At the DFT (PBEsol) level, orthorhombic ZrO2 [Pnma, orthorhombic] shows a cell volume per atom of 12 Å³/atom. Experiment gives ZrO2 (P21/c) a volume of 11.72 Å³/atom (diffraction). At the DFT (PBE) level, a slab cut parallel to the (001) plane of W2MoSi6 (about 10 Å thick ({100} on the underlying tetragonal axes)) shows a unit-cell parameter a of 3.225 Å, a lattice parameter b of 7.868 Å, an average nearest-neighbor distance of 2.573 Å and a distance between the outermost atomic planes of 7.996 Å. According to MACE-MPA-0 (machine-learned potential), CoNiGeSi [P21/m] has an E_form of -0.4 eV atom⁻¹. According to PET-OMat-S (machine-learned potential), Au substituting for Ru in TaRuCoAl [P4mm] (1 in 8) has a substitution energy of 1.6 eV. According to DFT (r2SCAN), W substituting for Hf in C15 HfZn2 [Fd-3m] (1 in 8) has a substitution energy of 0.9 eV. According to SCAN, Sc_{Zr} in C15 ZrNi2 (25% Sc) has a density of electronic states g(E) within roughly 0.4 eV on either side of the Fermi level of 0.788 states/eV per atom. According to vdW-DF-C09, a sheet of Sb4S3Te3 [Cm] (2 layers) has a theoretical band gap of 0.3 eV. According to DFT (PBE), monoclinic SnGe2N4 [P2_1/m, monoclinic] (remark: doubtful) has a hole eff. mass (directional harmonic avg.) of 5.601 m₀. At the WC level, the (100) surface plane of D022 VNi3 (3.5 Å film) (remark: doubtful: it includes the strain energy of another functional's geometry) shows a surface formation energy of 3.2 J/m^2. At the DFT (LDA) level, a sheet of VSSe [P3m1] (2 layers) shows a density of electronic states g(E) within roughly 0.2 eV on either side of the Fermi level of 0.820 states/eV per atom. According to DFT (PBE), Ge_{In} (site 2 of 2) in monoclinic InGaAlN3 [Cm, monoclinic] (1 in 6) has a theoretical widest band gap in the vicinity of the Fermi level of 1.311 eV and a theoretical gap between the highest occupied and lowest unoccupied levels of 0.000 eV. At the DFT (PBEsol) level, a neutral Ta vacancy in ScTaO4 [Pc] (24-atom cell, from the pure elements) shows a formation enthalpy of 14.1 eV. At the DFT (PBE) level, monoclinic Ga2Al2As3P [Pm, monoclinic] shows a theoretical widest band gap in the vicinity of the Fermi level of 1.124 eV and a theoretical gap between the highest occupied and lowest unoccupied levels of 1.124 eV. According to HSE06@PBE, an ultrathin sheet of orthorhombic Ge2SSe [Pmc2_1, orthorhombic] (1 layer) has an ionization potential of 4.9 eV. In experiments on Ge2SSe (alloy, Pnma), the ionisation energy is 5.6 eV (XPS). At the HSE06@PBE level, an ultrathin sheet of 4H-CdI2 [P6_3mc, hexagonal] (1 layer) shows a theoretical band gap of 3.3 eV. As measured, bulk CdI2 (P63mc) has a band gap of 3.47 eV (an indirect gap, at an unstated temperature, from the absorption edge). At the MACE-MPA-0+D3(BJ) (machine-learned potential) level, a sheet of BiSbTe3 [R3m] (1 layer) shows an E_form of -0.1 eV atom⁻¹. At the DFT (PBE) level, B substituting for Si in α-cristobalite SiO2 [P41212] (1 in 8) shows a theoretical widest band gap in the vicinity of the Fermi level of 5.479 eV and a theoretical gap between the highest occupied and lowest unoccupied levels of 0.165 eV. In the lab, undoped SiO2 (amorphous, fused silica) shows a band gap of 9.0 eV (298 K). According to r²SCAN+D4, monoclinic Bi4SSe5 [C2/m, monoclinic] has a theoretical minimum direct energy gap of 0.404 eV. According to PBE+D3(BJ), trigonal AgAl [P3m1, trigonal] has a density of electronic states g(E) within roughly 0.4 eV on either side of the Fermi level of 0.309 states/eV per atom. According to DFT (r2SCAN), BaSrS3 [I41md] has a calculated density of 3.853 g/cc, an average nearest-neighbor distance of 2.670 Å, a unit-cell parameter a of 5.976 Å, a c-axis lattice parameter of 15.50 Å, a mean Ba–neighbor distance (5 nearest neighbors) of 3.134 Å and a mean Sr–neighbor distance (5 nearest neighbors) of 3.067 Å. According to MACE-MPA-0 (machine-learned potential), rhombohedral Li2TaNbO6 [R3, rhombohedral] has a cell volume per atom of 11 Å³/atom. According to DFT (PBE), the (11-20) surface plane of 15R-ZnS [R3m, rhombohedral] (3.8 Å film) has an ionization potential of 6.2 eV. As measured, ZnS (phase not stated) has an ionisation energy of 7.5 eV (photothreshold). At the r²SCAN+rVV10 level, an ultrathin sheet of rhombohedral GeSb2Se4 [R3m, rhombohedral] (1 layer) shows a theoretical band gap of 0.3 eV. At the SCAN level, rhombohedral PbSi3 [R3m, rhombohedral] shows a density of electronic states g(E) within roughly 0.4 eV on either side of the Fermi level of 0.100 states/eV per atom. According to rev-vdW-DF2, the (11-20) surface plane of rhombohedral HfNbCN [R3m, rhombohedral] (6.3 Å film) has a WF of 3.9 eV. According to DFT (LDA), an ultrathin sheet of orthorhombic AuAlSe2 [Pmn2_1, orthorhombic] (1 layer) (remark: doubtful) has an electron affinity χ of 4.8 eV. At the PET-OMat-S (machine-learned potential) level, Al_{Fe} in tetragonal FeCoNi [I4mm, tetragonal] (1 in 9) shows a substitution energy of -1.0 eV. According to B3LYP, F_{O} (next to 5 La, 2 O and 1 Sc) in orthorhombic La3ScO6 [Amm2, orthorhombic] (8.33% F) has a theoretical widest band gap in the vicinity of the Fermi level of 4.473 eV, a theoretical gap between the highest occupied and lowest unoccupied levels of 0.000 eV, a total magnetization of the cell of 1 μ_B and a max. atomic spin moment ms of 0.100 μ_B. At the DFT (PBE) level, P_{O} in rhombohedral Zr3O [R-3c, rhombohedral] (1 in 8) shows a unit-cell parameter a of 5.689 Å, a c-axis lattice parameter of 15.90 Å, an average bond length at the dopant site (6 nearest neighbors) of 2.480 Å and a ΔV/V (per-atom volumes) of 2.823 %. At the rev-vdW-DF2 level, Ge substituting for Si (site 3 of 4) in TiTaSi4 [Amm2] (25% Ge) shows a density of electronic states g(E) within roughly 0.4 eV on either side of the Fermi level of 0.433 states/eV per atom. According to DFT (LDA), the (001) surface of YO [Fm-3m] (14.5 Å film) has a WF of 3.2 eV. At the DFT (LDA) level, a neutral Te-on-W antisite (site 2 of 3) in W2Se3Te [Cm] (24-atom cell, from the pure elements) (remark: doubtful: it includes the strain energy of another functional's geometry) shows a formation enthalpy of 3.4 eV.